Simulation summary

Within DD-RSH-CAM, tetragonal Sr2SiO4 (#139) (on the lattice of Ca2SiO4) is found to have a computed E_g of 7.50 eV. Within rev-vdW-DF2, B8 MgTe (+4.5% shear strain between [1-100] and [11-20]) is found to have a strain-induced change in total energy of 3.302 meV per atom and a τ of 0.938 GPa. Within HSE, ZnAu2Al (Cm) is found to have a D(E) averaged from about 0.2 eV below to about 0.2 eV above E_F of 0.188 states/eV per atom and a mean magnitude of the group velocity on the Fermi surface of 12.35 10⁵ m/s. Within r²SCAN, orthorhombic Sc2Se2Te (#71) is found to have an a-axis lattice constant of 3.984 Å, a b lattice parameter of 5.376 Å, a unit-cell parameter c of 12.67 Å, a crystal density of 4.595 g/cm3 and a mean nearest-neighbor separation of 2.742 Å. YFCl2 (P63/mmc) was studied in r2SCAN+D3(BJ) (remark: without LO-TO splitting), where its highest Γ-point phonon frequency equals 398 cm⁻¹. Within GGA-PBEsol, tetragonal La2AsN (#123) is found to have an E_f of -1.08 eV atom⁻¹. Within r²SCAN, orthorhombic perovskite YInO3 (at 6 GPa) (remark: without LO-TO splitting) is found to have a highest Γ-point phonon frequency of 654 cm⁻¹. Measurements on YInO3 (P63cm) at ambient pressure find a highest zone-centre phonon of 611 cm⁻¹ (powder, 295 K, Raman). triclinic YLu2ScO6 (#1) was studied in SevenNet-0 (machine-learned potential) (remark: without LO-TO splitting), where its highest Γ-point phonon frequency equals 622 cm⁻¹. Within evGW@r2SCAN, rhombohedral InAl3AsSb3 (#160) is found to have a computed E_g of 0.69 eV. Within GGA-PBEsol, MnNi3S4 (P-43m) (-2.25% biaxial strain in the (110) plane) (remark: without LO-TO splitting) is found to have a highest Γ-point phonon frequency of 449 cm⁻¹. Within r²SCAN, Hf3Si2 (P4/mbm) (-3% biaxial strain in the (110) plane) (remark: without LO-TO splitting) is found to have a highest Γ-point phonon frequency of 466 cm⁻¹. orthorhombic W2IrAg (#47) was studied in r²SCAN, where its volume equals 15.4 A^3/atom. ScAl5N6 (P3m1) was studied in GGA-PBEsol, where its orientationally averaged effective hole mass (harmonic average) equals 1.386 mₑ, its arithmetic mean of the Voigt and Reuss shear moduli equals 87.48 GPa, its Hill Young's modulus E_H equals 227.3 GPa, its elastic modulus C11 equals 337.7 GPa and its elastic modulus C12 equals 125.5 GPa. Within rev-vdW-DF2, γ-GaSe (R3m) is found to have a lowest q = 0 optical phonon frequency ν_opt (minus sign if imaginary) of 54.16 cm⁻¹, a lattice thermal conductivity at room temperature, averaged over x, y and z of 14.25 W/mK, a lattice thermal conductivity κ_⊥ (normal to c) at room temperature of 20.50 W/mK, a lattice thermal conductivity κ_L along c at room temperature of 1.745 W/mK and an average κ_L at room temperature (isotopically pure) of 14.86 W/mK. In the lab, GaSe (P-6m2) shows a thermal conductivity of 2 W/(m K) (single crystal, along c, 300 K, read from curves of Guseinov & Rasulov 1966) and a thermal conductivity of 16.2 W/(m K) (single crystal, in the basal plane, 300 K, read from curves of Guseinov & Rasulov 1966). Within GGA-PBEsol, orthorhombic Ca2SnO4 (#55) (+1.5% biaxial strain in the (001) plane) (remark: without LO-TO splitting) is found to have a highest Γ-point phonon frequency of 585 cm⁻¹. rhombohedral CaPb2Br6 (#166) was studied in r2SCAN+rVV10, where its volume equals 34.1 A^3/atom.